DFT results

CoPdGe in P4/nmm (same cell size and shape as IrPdGe) was studied in DFT-r2SCAN, where its calculated bandgap equals 0.00 eV.
Within SevenNet-0 (machine-learned potential), ordered Hf0.75Zr0.25N in Cmmm is found to have a cell volume per atom of 11.8 A^3/atom.
h-MgO ((11-20) plane strained biaxially by -1.6%) was studied in DFT-PBE, where its lowest q = 0 optical phonon frequency ν_opt (minus sign if imaginary) equals 287.2 1/cm, its orientationally averaged electronic relative permittivity εr,∞ equals 2.963 and its polarization-averaged long-wavelength refractive index equals 1.721. When unstrained MgO (Fm-3m) is measured, the electronic permittivity is 2.944 (single crystal, 300 K) and the refractive index is 1.73 (at 589 nm).
RuCoNi2Si8 in Cmmm ((001) plane strained biaxially by +1.5%) was studied in LDA (VWN), where its calculated bandgap equals 0.00 eV.
Mn3InN in Pm-3m was studied in DFT-PBEsol, where its cell volume per atom equals 11.2 A^3/atom.
Within DFT-PBE, ordered NaBr0.75Cl0.25 in Pm-3m (same cell size and shape as Ag4Br3Cl) is found to have a hole effective mass (harmonic mean over directions) of 1.014 m0.
ordered Sn0.5Si1.5GeC in Cm ((010) plane strained biaxially by +0.5%) was studied in PET-OMAD-S (machine-learned potential), where its strain energy equals 0.503 meV per atom and its mean in-plane normal stress in the tension-positive convention equals 0.972 GPa.
Within MACE-MPA-0 (machine-learned potential), NiSi in Pmmn (+1.2% uniaxial strain along [010]) (remark: doubtful: it relaxed to a cell whose proportions differ from the given one's by over 8%) is found to have a cell volume per atom of 11.6 A^3/atom. As measured, unstrained NiSi (Pnma) has a volume of 12.10 Å³/atom (diffraction).